Computed values

In the lab, SrS (Fm-3m) shows a formation enthalpy of -472.4 kJ/mol (298 K). PBE+D3(BJ) gives rock-salt SrS [Fm-3m] (remark: doubtful: it includes the strain energy of another functional's geometry) an E_f of -2.35 eV/atom.

r2SCAN gives Sn2S3Se [P3m1] a calculated maximum bandgap in the neighbourhood of the Fermi energy of 0.569 eV and a calculated energy of the lowest unoccupied state relative to the highest occupied state of 0.569 eV.

Measurements on Au (Fm-3m) find a mean surface energy of 1.39 J/m² (polycrystal). PBE predicts that the (111) surface of Au [Fm-3m] (14.1 Å film) (remark: doubtful: it includes the strain energy of another functional's geometry) has a γ_surf of 0.93 J/m^2.

PET-OMAD-S (machine-learned potential) gives the (110) surface of W4Mo3 [I4/mmm] (4.4 Å film) a γ_surf of 3.15 J/m^2.

PBE+D3(BJ) gives a 2D sheet of As2Se3 [P21/c] (2L) a direction-averaged hole mass m_h (harmonic mean) of 0.358 m_e.

Experimentally, HgTe (F-43m) has an electron affinity of 5.5 eV. WC predicts that the (10-10) surface of HgTe [P3221] (17.8 Å slab) has an electron affinity of 3.92 eV.

PBEsol predicts that Zn substituting for Co (next to 8 Co and 4 Ir) in IrCo3 [Cmmm] (8.33% Zn) has a DOS within ~0.4 eV of E_F of 1.279 states/eV per atom, a spin polarisation in the vicinity of the Fermi level of -32.06 %, a net spin magnetisation per cell of 17.74 μ_B and a largest local magnetic moment (spin contribution) of 1.758 μ_B.

LDA predicts that the (0001) surface of Hf3Sb [P63/mmc] (7.7 Å slab) has a DOS within ~0.2 eV of E_F of 1.087 states/eV per atom.

r2SCAN gives a sulfur-on-phosphorus substitution in B3N2P [P3m1] (1 out of 4) a unit-cell parameter a of 2.763 Å, a c-axis length of 6.977 Å, an average nearest-neighbor distance at the 4-coordinate dopant site of 1.887 Å and a change in average atomic volume of -0.699 %.

r2SCAN gives the (100) surface of InAlO3 [C2/m] (12.8 Å film) an electron affinity of 3.96 eV.

PBEsol gives the (100) surface of SrCaTi2O6 [I-42m] (10.8 Å slab) a γ_surf of 1.01 J/m^2.

r2SCAN+rVV10 predicts that the (110) surface of NaBi [P4/mmm] (12.0 Å slab) has a DOS within ~0.2 eV of E_F of 0.506 states/eV per atom.

In the lab, undoped Al2Se3 (Cc) shows a band gap of 3.1 eV. HSE06@PBE predicts that a neutral selenium vacancy (site 1 of 3) in Al2Se3 [Cc] (supercell size: 30 atoms) has a calculated maximum bandgap in the neighbourhood of the Fermi energy of 2.766 eV and a calculated energy of the lowest unoccupied state relative to the highest occupied state of 2.766 eV.

PBEsol predicts that a germanium-on-gallium substitution in a sheet of InGaTe2 (25% Ge substitution) (remark: doubtful) has a work function φ of 4.23 eV.

In the lab, Zr (hcp, P63/mmc) shows a work function of 4.1 eV (298.15 K). LDA gives the (0001) surface of omega-Zr (14.7 Å slab) a work function φ of 3.68 eV.

HSE06 predicts that W substituting for Nb in KLi4NbO5 [P-1] (1 in 4) has a calculated maximum bandgap in the neighbourhood of the Fermi energy of 3.428 eV, a calculated energy of the lowest unoccupied state relative to the highest occupied state of 1.764 eV, a net spin magnetisation per cell of 1 μ_B and a largest local magnetic moment (spin contribution) of 0.400 μ_B.